{"formula": "Bi2GeTe4", "sg": "R-3m", "xc": "r2SCAN+rVV10", "density ρ [g cm⁻³]": 7.31, "energy relative to competing phases [meV/atom]": 22, "atomization energy per atom [eV/atom]": 2.93, "expt.": "density = 7.54 g/cm³ (hexagonal)"}
{"formula": "PbYCl5", "sg": "C2/c", "xc": "r2SCAN+rVV10", "calculated minimum direct band gap [eV]": 3.90}
{"formula": "chalcopyrite-type CuPN2", "xc": "DD-r2SCANH with spin-orbit coupling", "calculated E_g [eV]": 3.57}
{"formula": "marcasite-type cobalt diselenide", "xc": "DFT (r2SCAN)", "formation energy per atom [eV/atom]": -0.34, "expt.": "CoSe2 (phase not stated): formation enthalpy = -105.5 kJ/mol (298 K)"}
{"formula": "RbInMo2O8", "sg": "P-3m1", "xc": "DFT (r2SCAN)", "formation energy per atom [eV/atom]": -2.14}
{"formula": "Co2ZrPb", "sg": "Fm-3m", "xc": "DFT-PBE", "net magnetic moment μ [Bohr magnetons per atom]": 0.50}
{"formula": "SrGaPbH", "sg": "P3m1", "xc": "hybrid DFT (HSE06)", "formation energy per atom [eV/atom]": -0.43}
{"formula": "La2Ni2In", "sg": "Cmmm", "xc": "DFT (r2SCAN)", "net magnetic moment μ [Bohr magnetons per atom]": 0.00}
{"formula": "CuAuIn2Te4", "sg": "P-42m", "xc": "r2SCAN+rVV10", "G-modulus [GPa]": 12.7, "Young's modulus [GPa]": 33.4}
{"formula": "Co2O(PO4)", "sg": "C2/c", "xc": "PBE0", "formation energy per atom [eV/atom]": -1.87}
{"formula": "EuTeS3", "sg": "R3c", "xc": "r2SCAN+rVV10", "formation energy per atom [eV/atom]": -0.95}
{"formula": "AgRhSe2", "sg": "P-3m1", "xc": "r2SCAN+rVV10", "density ρ [g cm⁻³]": 8.03, "atomization energy per atom [eV/atom]": 3.93, "electronic DOS g(E_F) [per eV per atom]": 0.066}
{"formula": "PbSnS3", "sg": "Pnma", "xc": "r2SCAN+rVV10", "G-modulus [GPa]": 23, "Young's modulus [GPa]": 57}
{"formula": "tetragonal spinel Cu2GeO4", "xc": "DFT-PBEsol", "frontier d-band width [eV]": 1.24, "largest transfer integral within the frontier d-band manifold [eV]": 0.127, "number of dimensions spanned by the strong hopping paths": 2, "spread of the on-site energies of the frontier d orbitals [eV]": 0.00}
{"formula": "NaLuO2", "sg": "R-3m", "xc": "hybrid DFT (HSE06)", "calculated E_g [eV]": 5.58}
{"formula": "BiCrCl6", "sg": "R3", "xc": "r2SCAN+rVV10", "calculated minimum direct band gap [eV]": 2.50}
{"formula": "Mn19O20", "sg": "I222", "xc": "r2SCAN+U", "largest local moment [μ_B]": 4.01, "magnetization [T]": 0.07, "E(lowest non-FM order) − E(FM) [meV per magnetic atom]": -140}
{"formula": "CsCdAuS2", "sg": "Cccm", "xc": "r2SCAN+rVV10", "net magnetic moment μ [Bohr magnetons per atom]": 0.00}
{"formula": "K8Ge3V13O40", "sg": "P1", "xc": "r2SCAN+U", "remark": "the magnetic order is undecided", "net magnetic moment μ [Bohr magnetons per atom]": 0.05}
{"formula": "BaSi2O4S", "sg": "F-43m", "xc": "hybrid DFT (HSE06)", "calculated E_g [eV]": 3.73}
{"formula": "Tl3BO3 (thallium(I) orthoborate)", "sg": "P63/m", "xc": "DFT-PBE", "average volume per atom [Å^3/atom]": 21.5, "expt.": "volume = 20.09 Å³/atom (diffraction)"}
{"formula": "NaCa2N6", "sg": "I4/mmm", "xc": "PET-MAD, harmonic (on a structure that the potential relaxed and DFT didn't)", "MLIP-predicted lowest ω_opt(Γ) (< 0 if imaginary) [cm⁻¹]": 98, "ω_max(Γ) (MLIP, no LO-TO splitting) [cm⁻¹]": 1841, "minimum phonon frequency over cell-doubling q-points with a machine-learned interatomic potential (negative values denote imaginary frequencies) [cm⁻¹]": 39, "largest imaginary phonon frequency from a machine-learning potential (given as negative, 0 if none) [cm⁻¹]": 0, "MLIP maximum phonon frequency [cm⁻¹]": 1843, "average vibrational frequency calculated with a machine-learned force field [cm⁻¹]": 382}
{"formula": "Ba3TaVO8", "sg": "P-3", "case": "gap: HSE06, wavelength: 589, thickness: 500", "xc": "r2SCAN with independent particles and HSE06's gap, where absorption reaches 1 per μm", "remark": "0.40 eV above the gap", "photon energy at which the absorption coefficient reaches 1 μm⁻¹ [eV]": 5.04}
{"formula": "CuFe3O6", "sg": "R-3", "xc": "DFT (r2SCAN)", "net magnetic moment μ [Bohr magnetons per atom]": 0.30}
{"formula": "K3Hg2Bi3", "sg": "Cmcm", "xc": "DFT (LDA)", "average volume per atom [Å^3/atom]": 32.1}
{"formula": "Ca2CrVO6", "sg": "P21/c", "xc": "DFT-PBE", "calculated E_g [eV]": 0.53}
{"formula": "rhombohedral potassium iodate", "xc": "DFT (r2SCAN)", "r2SCAN-calculated ε_inf": 3.41}
{"formula": "BaSm2PdO5", "sg": "P4/mbm", "xc": "DFT-PBE", "density ρ [g cm⁻³]": 7.75, "energy relative to competing phases [meV/atom]": -7}
{"formula": "PbTaO4", "sg": "C2/c", "xc": "r2SCAN+rVV10", "density ρ [g cm⁻³]": 9.29, "energy relative to competing phases [meV/atom]": 15, "atomization energy per atom [eV/atom]": 6.16}
{"formula": "ScTa2N3", "sg": "P63/mmc", "xc": "DFT (r2SCAN)", "density ρ [g cm⁻³]": 11.59, "energy relative to competing phases [meV/atom]": 11, "atomization energy per atom [eV/atom]": 7.40, "electronic DOS g(E_F) [per eV per atom]": 0.025}
{"formula": "LiScZn2Ge2", "sg": "P-3m1", "xc": "DFT (r2SCAN)", "average volume per atom [Å^3/atom]": 16.4}
{"formula": "Np2Ni2Sn", "sg": "P4/mbm", "xc": "DFT (r2SCAN)", "formation energy per atom [eV/atom]": -0.41}